Formula  Symmetry  System  measured  Theory  Result
B2 TiRu  -  at a pressure of 1.5 GPa  TiRu (Pm-3m) at ambient pressure: volume = 14.42 Å³/atom (diffraction)  DFT-PBE  volume per atom 15 Å³/atom
monoclinic ScCu2InO4  C2/m  -  -  DFT-PBEsol  volume per atom 13 Å³/atom
monoclinic TiNbVN3  C2/c  -  -  revTPSS  D(E) averaged from about 0.4 eV below to about 0.4 eV above E_F 0.534 states/eV per atom
orthorhombic CdGa  Pnma  -  -  PET-OMAD-S (machine-learned potential)  volume per atom 20 Å³/atom
tetragonal Cu2CoMnO4  I-4m2  -  -  DFT-PBEsol  D(E) averaged from about 0.2 eV below to about 0.2 eV above E_F 0.427 states/eV per atom; spin polarization near the Fermi level 35.75 %; largest single-site spin moment (m_max) 3.573 μ_B
fcc Co  -  -  saturation moment per atom = 1.8 μB (fcc)  DFT-PBE  total magnetic moment per atom 1.6 μB/atom
orthorhombic CdMnZnS3  Imm2  ε_biax = +1.5% in the (001) plane  -  PBE+U  total magnetic moment per atom 0.0 μB/atom
tetragonal Sr3HfZr2O9  P4/mmm  -  -  DFT-PBE  electron effective mass m* 0.52 m₀